1. 6H-GaP: HSE06 calculated smallest direct gap 2.38 eV, calculated Eg (with SOC) 2.20 eV [lab value: GaP (F-43m): smallest direct gap = 2.78 eV (E0 end point of the alloy series); GaP (phase not stated): band gap = 2.32 eV (77 K)]
2. monoclinic ordered Na1.5Li0.5BeF4 [P21/c]: HSE06 calculated smallest direct gap 9.59 eV
3. triclinic Au3ScO6 [P-1]: HSE06 calculated smallest direct gap 2.57 eV
4. orthorhombic ordered Hg0.5Zn0.5Se [Pna21]: HSE06+D3 calculated smallest direct gap 1.13 eV, calculated Eg (with SOC) 1.01 eV, volumetric mass density 7.06 g/cc, E_compound − E_competing phases 9 meV/atom
5. monoclinic ordered Rb0.5K0.5Si3As3 [Pm]: HSE06 calculated smallest direct gap 1.46 eV
6. tetragonal MgCd2Sb2 [P42/nmc]: HSE06 calculated smallest direct gap 0.55 eV
7. monoclinic BiBO3 [Cc]: HSE06 calculated smallest direct gap 4.83 eV, volumetric mass density 6.84 g/cc, E_compound − E_competing phases 8 meV/atom
8. Mn3GeO8 [Cmmm]: HSE06 calculated smallest direct gap 2.08 eV, calculated Eg (with SOC) 2.08 eV, volumetric mass density 5.53 g/cc, E_compound − E_competing phases 4 meV/atom
9. monoclinic Ga3GeSbSiSe3 [P21]: r2SCANh calculated smallest direct gap 1.91 eV, calculated Eg (with SOC) 1.77 eV, volumetric mass density 4.91 g/cc, E_compound − E_competing phases 75 meV/atom
10. rhombohedral Zn2Pd3O8 [R-3m], nonmagnetic calculation: r2SCAN+U calculated smallest direct gap 0.43 eV
11. rhombohedral ordered CsRb1.5K0.5TaO4 [R3]: PBE0 calculated smallest direct gap 5.68 eV, volumetric mass density 4.50 g/cc, E_compound − E_competing phases 22 meV/atom
12. monoclinic LiZnInWN4 [Pc]: HSE06 calculated smallest direct gap 3.87 eV, volumetric mass density 6.75 g/cc, E_compound − E_competing phases 41 meV/atom
13. monoclinic Mg2GeS3 [P21/c]: HSE06+D3 calculated smallest direct gap 1.28 eV, volumetric mass density 3.42 g/cc, E_compound − E_competing phases 75 meV/atom
14. rhombohedral SiS2F12 [R-3m]: HSE06+D3 calculated smallest direct gap 7.17 eV, volumetric mass density 2.26 g/cc, E_compound − E_competing phases 55 meV/atom
15. orthorhombic TlPbF3 [Pnma]: HSE06 calculated smallest direct gap 3.84 eV
16. rhombohedral RbNdTe2 [R-3m]: HSE06 (remark: 4f levels left out) calculated smallest direct gap 2.69 eV